{"formula": "ReB2-type RuB2", "xc": "r²SCAN+rVV10", "computed band gap [eV]": 0.00, "observed": "RuB2 (Pmmn): band gap 0 eV (a metal, no gap)"}